Simulation summary

crystal & space group & system & method & theoretical minimum direct band gap [eV] & measured \\
\hline
orthorhombic BPC$_2$(110) slab & No. 17 & 14.3 Å film & DFT (PBEsol) & 0.403 & - \\
tetragonal InAlP$_2$(100) slab & No. 115 & 18.0 Å film & r2SCAN+D3(BJ) & 1.847 & Al0.5In0.5P (alloy, F-43m): smallest direct gap = 2.69 eV (film, 5 K) \\
zinc blende InP(110) slab & No. 216 & 10.4 Å film & HSE06@PBE & 1.791 & bulk InP (F-43m): band gap = 1.35 eV (300 K) \\
In2GaAl2As5 & Cm & (010) surface, 4.1 Å film & HSE06@PBE & 2.457 & - \\
orthorhombic WMoTe$_4$ & No. 51 & - & optB88-vdW & 0.832 & - \\
trigonal Ga$_2$AlP$_2$As(11-20) slab & No. 156 & 3.9 Å film & PBE0@PBE & 3.439 & - \\
rhombohedral WSSe & No. 160 & 2D sheet, 3 layers & DFT-LDA & 0.432 & WSSe (alloy, P63/mmc): optical gap = 1.77 eV (1 layer, micro-photoluminescence peak) \\
monoclinic In$_2$Al$_2$N$_3$As(010) slab & No. 8 & 5.3 Å film & DFT (PBEsol) & 0.589 & - \\